According to rVV10, C2INO (space group P-1) (fixed C2BrNO cell) has a calculated min. direct gap of 1.326 eV. According to r²SCAN+SOC, ordered Hg0.2Cd0.8Se (space group I-4) has a calculated min. direct gap of 0.577 eV. As measured, unstrained PbTe (rocksalt, Fm-3m) has a smallest direct gap of 0.32 eV (300 K, direct). At the HSE06 hybrid DFT level, PbTe (lead monotelluride) (space group P63/mmc) (uniaxial strain ∥ [11-20]: +1.6%, transverse dimensions constant) shows a calculated min. direct gap of 0.512 eV, a strain energy per atom of 1.550 meV per atom and a uniaxial tensile stress (negative in compression) of 0.876 GPa. According to DFT (PBEsol), Ba4SbCl5 (space group Immm) has a calculated min. direct gap of 1.192 eV. When AlSb (zincblende, F-43m) is measured, the smallest direct gap is 2.3 eV (0 K, at zone centre). At the LC-ωPBE level, AlSb (aluminium antimonide) (space group P42/mnm) shows a calculated min. direct gap of 5.492 eV. At the DFT (PBEsol) level, ScAl2CNO (space group R-3m) (+3% uniaxial strain along [11-20]) (remark: doubtful: the gap is so narrow that the bands may be crossed or inverted) shows a calculated min. direct gap of 0.793 eV. Experiment gives PtS (P42/mmc) a band gap of 1.4 eV (powder, diffuse reflectance). At the WC level, PtS (platinous sulfide) (space group P42/mmc) shows a calculated min. direct gap of 0.406 eV. At the HSE06 hybrid DFT level, magnesium zinc sulfide (MgZn2S3) (space group I-4m2) (sheared by +0.75% between the [001] and [110] axes) shows a calculated min. direct gap of 3.664 eV. According to HSE06 hybrid DFT, ordered Mg0.5Zn0.5S (space group I-42d) has a calculated min. direct gap of 3.891 eV. In experiments on unstrained InSe (rhombohedral, R3m), the smallest direct gap is 1.35 eV. At the r²SCAN+D3(BJ) level, rhombohedral indium(II) selenide (sheared by +1.12% between the [1-100] and [11-20] axes) shows a calculated min. direct gap of 0.829 eV. At the optB86b-vdW level, yttrium scandium gallium nitride (YSc2GaN4) (space group Cmmm) (ε_biax = -2.4% in the (001) plane, all other strains zero) shows a calculated min. direct gap of 0.350 eV. As measured, MgTe (β, wurtzite, P63mc) at ambient pressure has a band gap of 3.49 eV (direct). According to sX-LDA, wurtzite magnesium telluride (space group P63mc) (under 3 GPa pressure) has a calculated min. direct gap of 3.402 eV. According to HISS, Al7As4Sb3 (space group R3m) has a calculated min. direct gap of 1.651 eV and a hole effective mass (harmonic mean over directions) of 0.302 m0. According to r²SCAN+D3(BJ), TiS2 (space group P63mc) (+0.8% biaxial strain in the (0001) plane) has a calculated min. direct gap of 0.625 eV. According to vdW-DF3-opt2, BeZn4SeTe4 (space group Imm2) has a calculated min. direct gap of 1.281 eV. At the optB88-vdW level, magnesium lead tin telluride (MgPb3Sn2Te6) (space group P3m1) shows a calculated min. direct gap of 0.519 eV. According to DSH, barium silver sulfide (BaAg2S2) (space group I4/mmm) has a calculated min. direct gap of 2.132 eV. According to HSE06 hybrid DFT, ordered In0.5Al0.5P0.5As0.5 (space group Pmm2) (ε_[001] = -0.75%, uniaxial) has a calculated min. direct gap of 1.657 eV, a strain energy per atom of 0.288 meV per atom and a uniaxial tensile stress (negative in compression) of -0.504 GPa. According to HSE06 hybrid DFT, LiNaO4SiSr (space group I-4) (ε_biax = -3% in the (001) plane, all other strains zero) has a calculated min. direct gap of 7.195 eV. When unstrained SiC (3C, F-43m) is measured, the smallest direct gap is 6.0 eV (298 K). According to evGW0@r²SCAN, SiC (space group P-6m2) (-3% uniaxial strain along [0001], other dimensions held) has a calculated min. direct gap of 2.732 eV. At the DFT (PBEsol) level, ordered Ga0.25Al0.75As0.5Sb0.5 (space group P-4m2) (fixed GaAl3P2Sb2 cell) shows a calculated min. direct gap of 0.814 eV. When BeSe (zincblende, F-43m) at ambient pressure is measured, the smallest direct gap is 5.5 eV (direct gap at zone centre). According to HSE06 hybrid DFT, B3 beryllium selenide (under 20 GPa pressure) has a calculated min. direct gap of 6.019 eV. According to DD-r²SCANH, indium aluminum nitride (In2AlN3) (space group P-3m1) (under 3 GPa pressure) has a calculated min. direct gap of 2.607 eV. According to RS-DDH, Bi2GeSe4 (space group R-3m) (under 0.5 GPa pressure) has a calculated min. direct gap of 0.589 eV. At the HSE06 hybrid DFT level, strontium indium iodide (SrIn2I4) (space group C2/m) (biaxially strained by -1.6% in the (010) plane) shows a calculated min. direct gap of 2.953 eV. At the DD-r²SCANH level, La3S3Se2TeTl3 (space group Cm) shows a calculated min. direct gap of 2.838 eV. According to ωB97X, cadmium mercury zinc telluride (Cd2HgZn3Te6) (space group P3m1) has a calculated min. direct gap of 5.283 eV. At the CAM-B3LYP level, silver copper aluminum telluride (AgCuAl2Te4) (space group I-4) (biaxially strained by +2% in the (100) plane) shows a calculated min. direct gap of 4.391 eV. According to SCAN, zirconium iridium arsenide (ZrIrAs) (space group F-43m) (fixed TiIrAs cell) has a calculated min. direct gap of 1.455 eV. According to evGW0@PBEsol, CLaN2O2Y (space group P3m1) has a calculated min. direct gap of 5.612 eV. At the DD-RSH-CAM+SOC level, calcium lanthanum tantalum oxide (Ca2LaTaO6) (space group R-3) shows a calculated min. direct gap of 6.888 eV. At the v2-sregTM level, ordered In0.25Ga0.5Al0.25Sb (space group P-42m) (biaxially strained by -1% in the (001) plane) shows a calculated min. direct gap of 0.485 eV.